1. hexagonal InY₆Li (P-6m2, #187): vdW-DF2 (remark: without LO-TO splitting) highest phonon wavenumber at q = 0 (without LO–TO splitting) 277 cm-1
2. tetragonal TaAs (I4₁md, #109), (001) biaxial strain, ε = -2.25%: r²SCAN (remark: without LO-TO splitting) highest phonon wavenumber at q = 0 (without LO–TO splitting) 264 cm-1 [measured: TaAs (I41md): highest zone-centre phonon = 261 cm⁻¹ (at room temperature, by polarised Raman scattering, on a single crystal)]
3. orthorhombic NbMo (Cmmm, #65), (001) biaxial strain, ε = -3%: MACE-MPA-0 (machine-learned potential) (remark: without LO-TO splitting) highest phonon wavenumber at q = 0 (without LO–TO splitting) 228 cm-1
4. hexagonal CaAgAs (P-62m, #189), (0001) biaxial strain, ε = +0.8%: GGA-PBE (remark: without LO-TO splitting) highest phonon wavenumber at q = 0 (without LO–TO splitting) 222 cm-1
5. tetragonal ordered Mg₀.₂Zn₀.₈O (I-4, #82): rigid-ion Morse (force field) (remark: without LO-TO splitting) highest phonon wavenumber at q = 0 (without LO–TO splitting) 603 cm-1
6. trigonal ordered Cd₀.₅Zn₀.₅Te (P3m1, #156): PBE+D3 (remark: without LO-TO splitting) highest phonon wavenumber at q = 0 (without LO–TO splitting) 182 cm-1
7. rhombohedral PbSiAs₂ (R3m, #160), (0001) biaxial strain, ε = -0.75%: MACE-MPA-0+D3(BJ) (machine-learned potential) (remark: without LO-TO splitting) highest phonon wavenumber at q = 0 (without LO–TO splitting) 373 cm-1
8. PdFe2 (C2/c): MACE-MPA-0 (machine-learned potential) (remark: without LO-TO splitting) highest phonon wavenumber at q = 0 (without LO–TO splitting) 214 cm-1
9. trigonal TaS₂ (P-3m1, #164), cell parameters taken from HfS₂: r2SCAN+rVV10 (remark: without LO-TO splitting) highest phonon wavenumber at q = 0 (without LO–TO splitting) 338 cm-1 [measured: unstrained TaS2 (2H, P63/mmc): highest zone-centre phonon = 400 cm⁻¹ (Raman spectroscopy)]
10. L10 VIr (P4/mmm, #123), (001) biaxial strain, ε = +0.75%: PET-OMat-S (machine-learned potential) (remark: without LO-TO splitting) highest phonon wavenumber at q = 0 (without LO–TO splitting) 219 cm-1
11. monoclinic ZrSnS₄ (P2/m, #10), pressure: 1.5 GPa: PBE+D3(BJ) (remark: without LO-TO splitting) highest phonon wavenumber at q = 0 (without LO–TO splitting) 334 cm-1
12. monoclinic Ga₂AlBAs₄ (Pm, #6): MACE-MPA-0 (machine-learned potential) (remark: without LO-TO splitting) highest phonon wavenumber at q = 0 (without LO–TO splitting) 404 cm-1
13. Cd2SSe (R3m): Stillinger-Weber (force field) (remark: without LO-TO splitting) highest phonon wavenumber at q = 0 (without LO–TO splitting) 363 cm-1
14. Ta2SiGe (Pmm2), +1.5% uniaxial strain along [010], other dimensions held: PET-OMAD-S (machine-learned potential) (remark: without LO-TO splitting) highest phonon wavenumber at q = 0 (without LO–TO splitting) 369 cm-1
15. hcp Fe (P63/mmc), +1.5% biaxial strain in the (10-10) plane: GGA-PBE (remark: doubtful; without LO-TO splitting) highest phonon wavenumber at q = 0 (without LO–TO splitting) 296 cm-1
16. trigonal ordered Sn₀.₅Si₀.₅O₂ (P-3m1, #164): GGA-PBEsol (remark: without LO-TO splitting) highest phonon wavenumber at q = 0 (without LO–TO splitting) 1118 cm-1
17. rhombohedral ordered Hg₀.₅Zn₀.₅S₀.₅Te₀.₅ (R3m, #160): Stillinger-Weber (force field) (remark: without LO-TO splitting) highest phonon wavenumber at q = 0 (without LO–TO splitting) 415 cm-1
18. tetragonal CoAg (P4/nmm, #129): GGA-PBE (remark: without LO-TO splitting) highest phonon wavenumber at q = 0 (without LO–TO splitting) 255 cm-1
19. rutile SnO₂ (P4₂/mnm, #136), +3% [001] uniaxial strain: GGA-PBEsol (remark: without LO-TO splitting) highest phonon wavenumber at q = 0 (without LO–TO splitting) 728 cm-1 [measured: unstrained SnO2 (P42/mnm): highest zone-centre phonon = 781 cm⁻¹ (Raman)]
20. rhombohedral Sb₂Te₃ (R-3m, #166), (0001) biaxial strain, ε = +1%: optB88-vdW (remark: without LO-TO splitting) highest phonon wavenumber at q = 0 (without LO–TO splitting) 153 cm-1 [measured: unstrained Sb2Te3 (rhombohedral, R-3m): highest zone-centre phonon = 165 cm⁻¹ (Raman spectroscopy)]
21. Cs₂SnI₆ double perovskite, -2% [001] uniaxial strain: PET-OMAD-S (machine-learned potential) (remark: without LO-TO splitting) highest phonon wavenumber at q = 0 (without LO–TO splitting) 162 cm-1
22. trigonal CV₂ (P-3m1, #164), (0001) biaxial strain, ε_∥ = +2.25%, ε_⊥ = 0: MACE-MPA-0 (machine-learned potential) (remark: without LO-TO splitting) highest phonon wavenumber at q = 0 (without LO–TO splitting) 524 cm-1
23. rhombohedral ordered InSe₀.₅S₀.₅ (R3m, #160): PBE+D3(BJ) (remark: without LO-TO splitting) highest phonon wavenumber at q = 0 (without LO–TO splitting) 266 cm-1
24. marcasite-type RuAs₂ (Pnnm, #58), (001) biaxial strain, ε_∥ = +3%, ε_⊥ = 0: SevenNet-l3i5+D3(BJ) (machine-learned potential) (remark: without LO-TO splitting) highest phonon wavenumber at q = 0 (without LO–TO splitting) 268 cm-1